Q: What does PBE give for a two-dimensional crystal of YSbTe2Se (remark: doubtful)?
A: The ionization energy is 5.97 eV.

Task: estimate the PBEsol result for ordered NiSi0.25Ge0.75 (Pm).
Answer: lattice constant a 5.247 Å, lattice constant b 3.432 Å, lattice constant c 5.675 Å, density 7.812 g/cm³, mean distance to the nearest neighbour 2.307 Å and β of the conventional cell 90.05 °

Task: estimate the PBEsol result for ordered CdS0.5Se0.5 (P63mc).
Answer: density 5.265 g/cm³, mean distance to the nearest neighbour 2.554 Å, lattice constant a 4.215 Å, lattice constant c 13.77 Å and mean distance from the Cd site to its 4 nearest neighbours 2.582 Å

Task: estimate the PET-OMat-S (machine-learned potential) result for Ni5S8 (C2/m).
Answer: formation energy -0.27 eV/atom

Q: What does PBEsol+SOC give for bcc Ta (under biaxial strain of +1.5% in the (110) plane)?
A: The density of states within about 0.2 eV of the Fermi level is 1.452 states/eV per atom and the mean Fermi velocity is 5.556 10⁵ m/s.

Task: estimate the PBE+D3(BJ) result for Hf2ZrSe6 (P-3m1) (under biaxial strain of +0.8% in the (0001) plane).
Answer: energy relative to the unstrained cell 1.242 meV/atom and mean in-plane stress, positive in tension 1.067 GPa

Q: What does PBE0 give for hexagonal WO3 (P6/mmm)?
A: The calculated band gap is 2.21 eV.
In the lab, WO3 (P6/mmm) shows a band gap of 2.81 eV (nanostructure, UV-vis diffuse reflectance).

Q: What does LAK give for Sr3Mn2O8 (R-3m)?
A: The net magnetic moment is 0.31 μB/atom.

Q: What does rev-vdW-DF2 give for BAs (P63/mmc) (uniaxial strain ∥ [11-20]: +4.5%, transverse dimensions constant)?
A: The lowest optical phonon at the zone centre (negative if imaginary) is 29.97 cm⁻¹.

Task: estimate the WC result for HfWN2 (P-3m1) (under biaxial strain of +1% in the (10-10) plane).
Answer: density of states within about 0.2 eV of the Fermi level 0.209 states/eV per atom and mean Fermi velocity 4.241 10⁵ m/s

Task: estimate the PET-MAD-S 1.6 (machine-learned potential) result for Ti2NbCu3 (P3m1) (at 15 GPa).
Answer: volume 13.2 Å³/atom

Q: What does HSE06 give for Sc2GaAlN4 (P3m1) (at 3 GPa)?
A: The calculated band gap is 3.69 eV.

Task: estimate the PBE result for NbNi3 (Pm-3m).
Answer: density of states within about 0.2 eV of the Fermi level 1.649 states/eV per atom, mean Fermi velocity 1.537 10⁵ m/s, spin polarisation near the Fermi level 36.51 %, shear modulus (Hill average) 32.74 GPa, Young's modulus (Hill average) 93.17 GPa and elastic constant C11 252.7 GPa

Task: estimate the rigid-ion Morse (force field) result for cubic perovskite BaTiO3 (biaxially strained by +2.4% in the (110) plane, cell otherwise fixed).
Answer: energy relative to the unstrained cell 17.17 meV/atom and mean in-plane stress, positive in tension 8.435 GPa

Q: What does PBE give for AgGaS2 (R3m)?
A: The calculated band gap is 0.60 eV.
In the lab, AgGaS2 (chalcopyrite, I-42d) shows a band gap of 2.6 eV (direct, approximate).

Q: What does r²SCAN+D3(BJ) give for Rb2CaH2Cl2 (P4/mmm) (in the K2CaH2Cl2 lattice)?
A: The mean electron effective mass is 0.88 m_e.

Q: What does HSE06 give for SbFeO3 (R3c) (under biaxial strain of +1% in the (0001) plane)?
A: The calculated band gap is 3.12 eV.

Q: What does PBEsol give for VW2NbC4 (Pmm2) (at 5 GPa)?
A: The density of states within about 0.2 eV of the Fermi level is 0.647 states/eV per atom.

Task: estimate the LDA result for a two-dimensional crystal of TaSe2 (uniaxial ε = +3% along the shortest lattice translation).
Answer: work function 5.68 eV

Task: estimate the PBEsol result for Sr2ZrTiO6 (P4/mmm) (P4/mmm order with 67% unlike pairs).
Answer: energy relative to the Fm-3m order 15.42 meV/atom

Q: What does PBEsol give for ScCu2GaO4 (P312) (-1.5% biaxial strain in the (0001) plane)?
A: The strain normal to the (0001) plane is 0.787 %.

Q: What does Stillinger-Weber (force field) give for Cd5S2SeTe2 (R3m) (uniaxially strained by -0.75% along [0001]) (remark: without LO-TO splitting)?
A: The highest zone-center phonon frequency is 350 cm-1.

Q: What does MACE-MPA-0 (machine-learned potential) give for ordered Hf0.25Zr0.75O2 (Pm-3m)?
A: The formation energy is -3.50 eV/atom.

Q: What does PBEsol give for rock salt TaN?
A: The density of states within about 0.2 eV of the Fermi level is 0.410 states/eV per atom and the mean Fermi velocity is 9.687 10⁵ m/s.